Calculated properties

ZnO (zinc monoxide), +1.2% (10-10) biaxial strain
functional: rSCAN
calculated VBM–CBM gap: 1.2 eV
experimental value: unstrained ZnO (wurtzite, P63mc): band gap = 3.4 eV (300 K)

CO2 (carbon dioxide) in P42/mnm, initially P42/mnm
functional: DFT-LDA
atomic volume: 12 Å³/atom
experimental value: CO2 (Pa-3): volume = 14.82 Å³/atom (150 K, diffraction)

Ti2Hg3Rb2S8 in P-1
functional: GGA-PBEsol
lowest zone-center optical phonon frequency (negative if imaginary): 24.15 cm⁻¹
one-third of the trace of the high-frequency dielectric tensor: 6.055
directionally averaged long-wavelength refractive index: 2.461

Pu2Pt2Ga in P4/mbm
functional: PET-OMat-S (machine-learned potential)
remark: not the ground state
lowest zone-center optical phonon frequency (negative if imaginary): 35.76 cm⁻¹